HoRu2Si2 (I4/mmm): theory against experiment

### Volume
| source | value | notes |
|---|---|---|
| PET-OMat-S (machine-learned potential) | 16.6 Å³/atom | calculated |
| GGA-PBEsol | 16.26 Å³/atom | calculated |
| r²SCAN | 16.37 Å³/atom | calculated |
| experiment | 16.37 Å³/atom | diffraction |

### Lattice constant c
| source | value | notes |
|---|---|---|
| GGA-PBEsol | 9.484 Å | calculated |
| experiment | 9.516 Å | diffraction |

### Lattice constant a
| source | value | notes |
|---|---|---|
| GGA-PBEsol | 4.14 Å | calculated |
| experiment | 4.148 Å | diffraction |